zirconium tantalum carbide (ZrTa2C2) (space group #71)
functional: HSEsol
calculated bandgap energy: 0.00 eV

Lu2Ga2P2SbAs (space group #3), on the lattice of In2Ga2P2SbAs
functional: r2SCAN
calculated bandgap energy: 0.57 eV

Mg2CdHgZnSe5 (space group #8), on the lattice of Mg2CdHgZnS5
functional: rMS-RPBEl
calculated bandgap energy: 1.69 eV

bismuth niobate (BiNbO4) (space group #36), +0.75% uniaxial strain along [010]
functional: HISS
calculated bandgap energy: 4.32 eV
experiment: BiNbO4 (Pnna): optical gap 3.08 eV (at an unstated temperature, by diffuse reflectance, on a polycrystal)

gallium aluminum arsenide (GaAl2As3) (space group #156), -1% biaxial strain in the (10-10) plane
functional: LDA
calculated bandgap energy: 1.11 eV

Hg4BrCl5I2 (space group #42)
functional: HSE06+D3(BJ)
remark: doubtful: it relaxed to a cell whose proportions differ from the given one's by over 8%
calculated bandgap energy: 1.97 eV

gallium aluminum selenide (GaAlSe3) (space group #155), on the lattice of GaAlS3
functional: LDA
calculated bandgap energy: 0.53 eV

C40 chromium disilicide (space group #180), +4.5% uniaxial strain along [11-20]
functional: LDA
calculated bandgap energy: 0.26 eV
experiment: unstrained CrSi2 (C40, P6222): band gap 0.35 eV (thermal gap, resistivity and Hall effect)

ScCuSe2 (space group C2/m)
functional: DD-RSH-CAM
calculated bandgap energy: 1.87 eV

zinc silicate (Zn2SiO4) (space group #65)
functional: mTASK
calculated bandgap energy: 3.60 eV
experiment: Zn2SiO4 (willemite, R-3): band gap 5.4 eV

Pb2SeTe (space group P-6m2)
functional: LDA
calculated bandgap energy: 0.73 eV
experiment: PbSe0.5Te0.5 (alloy, Fm-3m): band gap 0.3 eV (300 K, optical gap)

zirconium zinc nitride (Zr2ZnN) (space group #166)
functional: mBEEF
calculated bandgap energy: 0.00 eV